DFT results

Cu2ZnSnO4 (P-3m1) was studied in r2SCAN, where its net magnetization equals 0.07 Bohr magnetons per atom.
PdNi (P-3m1) ((0001)-plane biaxial strain: -3%, cell clamped out of plane) was studied in r2SCAN, where its net magnetization equals 0.52 Bohr magnetons per atom.
Sr2HfRuO6 (P4/mcc) ((001) plane strained biaxially by -1.2%) was studied in PBE (remark: doubtful), where its net magnetization equals 0.20 Bohr magnetons per atom.
KAgVF6 (F-43m) (lattice parameters set to KNaVF6 values) was studied in PBE+U, where its net magnetization equals 0.11 Bohr magnetons per atom.
Within PBEsol, Fe3Pd2 (I4/mmm) (remark: doubtful) is found to have a net magnetization of 1.82 Bohr magnetons per atom.
FePd (R-3m) (-1% biaxial strain in the (10-10) plane) was studied in WC, where its net magnetization equals 1.62 Bohr magnetons per atom. In experiments on unstrained FePd (alloy, Fm-3m), the saturation moment per atom is 1.685 μB (magnetic induction).
IrPtCo2Cu2 (P3m1) (ε_[0001] = +1.5%, uniaxial) was studied in LDA, where its net magnetization equals 0.60 Bohr magnetons per atom.
NdPdBi (F-43m) was studied in PBE (remark: not the ground state), where its net magnetization equals 1.07 Bohr magnetons per atom.
Within PBEsol, MnFeTe2 (P-3m1) ((0001) plane strained biaxially by -0.5%) is found to have a net magnetization of 1.18 Bohr magnetons per atom.
Sr2FeNbO6 (P4/mmm) (lattice parameters set to Ba2FeNbO6 values) was studied in HSE03, where its net magnetization equals 0.50 Bohr magnetons per atom.
Sr2CrSnO6 (Fm-3m) was studied in r2SCAN, where its net magnetization equals 0.20 Bohr magnetons per atom.
W6PtCo (Pm-3) was studied in revPBE, where its net magnetization equals 0.20 Bohr magnetons per atom.
antiperovskite Fe3GaC (ferromagnetic order) was studied in PBEsol, where its net magnetization equals 0.63 Bohr magnetons per atom.
K2NiF4 (I4/mmm) (-1.2% biaxial strain in the (001) plane) was studied in PBEsol+U, where its net magnetization equals 0.29 Bohr magnetons per atom.
PbBiFeTiO6 (Imm2) ((100) plane strained biaxially by -1%) was studied in r2SCAN, where its net magnetization equals 0.50 Bohr magnetons per atom.
CaNi2P2O8 (P-3) was studied in r2SCAN, where its net magnetization equals 0.00 Bohr magnetons per atom.
A sheet of HfVSe4 was studied in LDA, where its net magnetization equals 0.16 Bohr magnetons per atom.
Within PBEsol, L11 CoPt is found to have a net magnetization of 1.07 Bohr magnetons per atom. Experiment gives CoPt (tetragonal, P4/mmm) a saturation moment per atom of 1.18 μB (low temperature).
SrVBO4 (Ccc2) was studied in r2SCAN, where its net magnetization equals 0.29 Bohr magnetons per atom.
Within PBEsol, Bi2RuFeO6 (R3) ((11-20)-plane biaxial strain: -3%, cell clamped out of plane) (remark: doubtful) is found to have a net magnetization of 0.20 Bohr magnetons per atom.
CrCuSeTe (P3m1) was studied in PBE, where its net magnetization equals 0.76 Bohr magnetons per atom.
Within r2SCAN, Na3LiFe4Se8 (P1) is found to have a net magnetization of 0.00 Bohr magnetons per atom.
Hf2WVO8 (C2/m) (-3% biaxial strain in the (001) plane) was studied in PBEsol, where its net magnetization equals 0.23 Bohr magnetons per atom.
PbVCSn (P3m1) (on the lattice of PbSiCSn) was studied in r2SCAN, where its net magnetization equals 0.56 Bohr magnetons per atom.